DFT results

Task: estimate the PBEsol+D3(BJ) result for GaBP₂ in R3m.
Answer: mean atomic volume 15.5 Å3/atom

Task: estimate the GGA-PBE result for FeNi₂Pb₂ in Pnma.
Answer: mean atomic volume 17.1 Å3/atom

Task: estimate the rVV10 result for CdI₂ in R3̄m.
Answer: mean atomic volume 36.5 Å3/atom
In the lab, CdI2 (P3m1) shows a volume of 35.48 Å³/atom (diffraction).

Task: estimate the GGA-PBE result for PbGe₂SiO₈ in C2 (+0.5% uniaxial strain along [100]).
Answer: mean atomic volume 16.3 Å3/atom

Q: What does PBEsol+D3(BJ) give for stannite Cu₂ZnSnSe₄?
A: The mean atomic volume is 22.0 Å3/atom.
In the lab, it shows a volume of 22.93 Å³/atom (diffraction).

Q: What does PET-OMat-S (machine-learned potential) give for Hf₂Zr₂TiN₅ in Immm?
A: The mean atomic volume is 11.5 Å3/atom.

Q: What does CHGNet 0.3.0 (machine-learned potential) give for Pb₂HfNbO₆ in P4/mmm (+0.75% biaxial strain in the (100) plane)?
A: The mean atomic volume is 14.3 Å3/atom.

Task: estimate the MACE-MPA-0 (machine-learned potential) result for YScAl2O6 in R3.
Answer: mean atomic volume 10.9 Å3/atom